crystal, symmetry, case, functional, remark, result, lab value
zinc-blende BeSe, F-43m, +3% biaxial strain in the (001) plane, r2SCAN meta-GGA, without LO-TO splitting, top optical phonon 472 cm-1, "BeSe (F-43m): highest zone-centre phonon 501 cm⁻¹ (film, Raman scattering)"
Ni3InSn2, P6/mmm, -, SevenNet-l3i5 (machine-learned potential), -, energy of formation -0.2 eV/atom, -
monoclinic Cd₅PbSe₆, "C2/m, monoclinic", -, DFT (PBEsol), -, volume 23 Å³/atom, -
tetragonal InSc₂YN₄, "P4/mmm, tetragonal", "biaxially strained by +2% in the (001) plane, cell otherwise fixed", r2SCAN meta-GGA, doubtful, lowest optical phonon at the zone centre (negative if imaginary) -67.49 cm⁻¹, -
orthorhombic AlGaPSb, "I2₁2₁2₁, orthorhombic", -, MACE-MPA-0 (machine-learned potential), -, lowest optical phonon at the zone centre (negative if imaginary) 86.99 cm⁻¹, -
MgCdSi2Sb3As, P1, -, r2SCAN meta-GGA, -, volume 28 Å³/atom, -
monoclinic WMoTi₄C₄, "Pm, monoclinic", -, r2SCAN meta-GGA, -, lattice constant a 5.261 Å; lattice constant b 3.038 Å; lattice constant c 7.476 Å; density 7.426 g/cm³; mean distance to the nearest neighbour 2.110 Å; β of the conventional cell 103.6 °, -
rhombohedral BAl₃Sb₄, "R3m, rhombohedral", under an applied pressure of 0.5 GPa, TASK, doubtful: so small a gap may close between the k-points, computed band gap 0.0 eV, -